Within r²SCAN, calcium carbide-I (space group I4/mmm, #139) is found to have a formation energy from the elements of -0.21 eV/atom. When it is measured, the formation enthalpy is -59.8 kJ/mol (C11, 298 K).
CdS (space group P63/mmc) was studied in GGA-PBEsol, where its formation energy from the elements equals -0.51 eV/atom. When CdS (α (hexagonal), P63mc) is measured, the formation enthalpy is -162 kJ/mol (298 K).
Within SevenNet-l3i5 (machine-learned potential), CaCAs₂ (space group R3̄m, #166) (remark: doubtful: it relaxed to a cell whose proportions differ from the given one's by over 8%) is found to have a formation energy from the elements of 0.14 eV/atom.
Within r2SCAN+D3(BJ), Ba3Al3Si2GeH3 (space group R3) (remark: doubtful: it includes the strain energy of another functional's geometry) is found to have a formation energy from the elements of -0.57 eV/atom.
Within PET-OMat-S (machine-learned potential), ZrTi₂C₃ (space group I4/mmm, #139) is found to have a formation energy from the elements of -0.81 eV/atom.
Within LDA, TiTaC2 (space group P4/mmm) (remark: doubtful: it includes the strain energy of another functional's geometry) is found to have a formation energy from the elements of -0.85 eV/atom.
HgMgS₂ (space group P3m1, #156) was studied in PET-MAD-S 1.6 (machine-learned potential), where its formation energy from the elements equals -0.94 eV/atom.
Within LDA, CdHgSeTe (space group P3m1, #156) is found to have a formation energy from the elements of -0.29 eV/atom.
Within GGA-PBE, Cu₂RhAg (space group P3m1, #156) is found to have a formation energy from the elements of 0.13 eV/atom.
Within r²SCAN, HfTiN₂ (space group R3m, #160) is found to have a formation energy from the elements of -1.62 eV/atom.
Heusler YPd2Pb (space group Fm-3m) was studied in GGA-PBEsol, where its formation energy from the elements equals -0.71 eV/atom.
BiGaN₂ (space group P4̄m2, #115) was studied in WC (remark: doubtful: it includes the strain energy of another functional's geometry), where its formation energy from the elements equals 0.37 eV/atom.
Within MACE-MPA-0 (machine-learned potential), TiRhCuAl (space group P4mm, #99) is found to have a formation energy from the elements of -0.56 eV/atom.
Mo₃NbN₄ (space group P4/mmm, #123) was studied in GGA-PBEsol, where its formation energy from the elements equals -0.45 eV/atom.
Within LDA, WMoCV (space group P3m1, #156) is found to have a formation energy from the elements of 0.18 eV/atom.
Within LDA, calcite-type lutetium borate (remark: doubtful: it includes the strain energy of another functional's geometry) is found to have a formation energy from the elements of -3.36 eV/atom.
Ag₂InGaTe₄ (space group I4̄, #82) was studied in LDA, where its formation energy from the elements equals -0.22 eV/atom.
Within r²SCAN, YC₆ (space group Pm3̄m, #221) is found to have a formation energy from the elements of 2.08 eV/atom.
Within r²SCAN, Ti₂MoCN₂ (space group I4/mmm, #139) is found to have a formation energy from the elements of -1.24 eV/atom.
Within GGA-PBEsol, TiCoBi (space group F4̄3m, #216) is found to have a formation energy from the elements of -0.36 eV/atom.
WSiC2 (space group P63mc) was studied in GGA-PBEsol, where its formation energy from the elements equals 0.30 eV/atom.
Pd₂In₃ (space group P3̄m1, #164) was studied in LDA, where its formation energy from the elements equals -0.53 eV/atom. In the lab, it shows a formation enthalpy of -276.2 kJ/mol, or -0.5726 eV/atom (powder, 320 K, liquid-tin solution calorimetry).
ZrWSi (space group P3m1, #156) was studied in r²SCAN, where its formation energy from the elements equals 0.06 eV/atom.
VNbCO (space group P3m1) was studied in GGA-PBE, where its formation energy from the elements equals -1.13 eV/atom.